Simulation summary

Calculations on rock-salt SnAs (Fm-3m) with PET-OMAD-S (machine-learned potential) yield a bulk modulus B of 69 GPa.
Calculations on CaPb3 (Pm-3m) with PET-OMAD-S (machine-learned potential) yield a bulk modulus B of 41 GPa.
With GGA-PBEsol, we obtain for B1 ZnTe a bulk modulus B of 65 GPa. In the lab, ZnTe (cubic ZnS type, F-43m) shows a bulk modulus of 51 GPa (mean cation polyhedral modulus, equals crystal's by symmetry).
With PET-OMAD-S (machine-learned potential), we obtain for ZrSnS4 (I-4) a bulk modulus B of 11 GPa.
Calculations on CoAl3 (P4/mmm) with EAM (force field) yield a bulk modulus B of 87 GPa.
With revPBE, we obtain for rocksalt MgSe (Fm-3m) a bulk modulus B of 57 GPa. Experimentally, MgSe (Fm-3m) has a bulk modulus of 62.8 GPa (powder, energy-dispersive X-ray diffraction under pressure).
With GGA-PBEsol, we obtain for PbTe (Fm-3m) (on the lattice of BaTe) a bulk modulus B of 13 GPa. When unstrained PbTe (NaCl type, Fm-3m) is measured, the bulk modulus is 41.1 GPa (single crystal, 298 K, ultrasonic).
Calculations on PtAu (P4/mmm) with GGA-PBEsol yield a bulk modulus B of 228 GPa.
Calculations on Sr3CaO4 (Pm-3m) with GGA-PBEsol yield a bulk modulus B of 98 GPa.
Calculations on rock-salt CaS (Fm-3m) (at 1 GPa) with GGA-PBEsol yield a bulk modulus B of 66 GPa. As measured, CaS (oldhamite, Fm-3m) has a bulk modulus of 56.7 GPa (isothermal, high-pressure XRD).
With GGA-PBEsol, we obtain for InGa2As3 (I-4m2) a bulk modulus B of 63 GPa.
With GGA-PBEsol, we obtain for YGaN2 (P3m1) (-3% biaxial strain in the (0001) plane) a bulk modulus B of 145 GPa.
With GGA-PBEsol, we obtain for anatase (TiO2) a bulk modulus B of 191 GPa. As measured, TiO2 (I41/amd) has a bulk modulus of 179 GPa (anatase, K' refined as 4.5, high-pressure X-ray diffraction).
With PET-MAD-S 1.6 (machine-learned potential), we obtain for NbMo3 (P4/mmm) a bulk modulus B of 162 GPa.
Calculations on LiGaSe2 (I-42d) with GGA-PBEsol yield a bulk modulus B of 39 GPa.
With GGA-PBEsol, we obtain for InAl2P2As (P3m1) a bulk modulus B of 74 GPa.
With PET-OMAD-S (machine-learned potential), we obtain for rock-salt YS (Fm-3m) a bulk modulus B of 96 GPa. Experimentally, it has a bulk modulus of 93 GPa (powder, high-pressure energy-dispersive XRD).
Calculations on ZrWAl6 (P4/mmm) with r²SCAN yield a bulk modulus B of 131 GPa.
Calculations on rocksalt SrSe with GGA-PBEsol yield a bulk modulus B of 45 GPa. In experiments on SrSe (Fm-3m), the bulk modulus is 46.7 GPa (298 K, isothermal).
Calculations on KSnP (P63mc) with PET-OMAD-S+D3(BJ) (machine-learned potential) yield a bulk modulus B of 34 GPa.
Calculations on BaSi (Cmcm) with GGA-PBEsol yield a bulk modulus B of 36 GPa.
Calculations on B2 CsBr with GGA-PBEsol yield a bulk modulus B of 16 GPa. Experimentally, it has a bulk modulus of 15.93 GPa (CsCl structure, 293 K, adiabatic, ultrasonic pulse).
With GGA-PBEsol, we obtain for cubic BaF2 a bulk modulus B of 63 GPa. When it is measured, the bulk modulus is 57 GPa (cubic, 293 K, polycrystal average from single-crystal data).
Calculations on In2AsN (P-4m2) with PET-OMAD-S (machine-learned potential) yield a bulk modulus B of 82 GPa.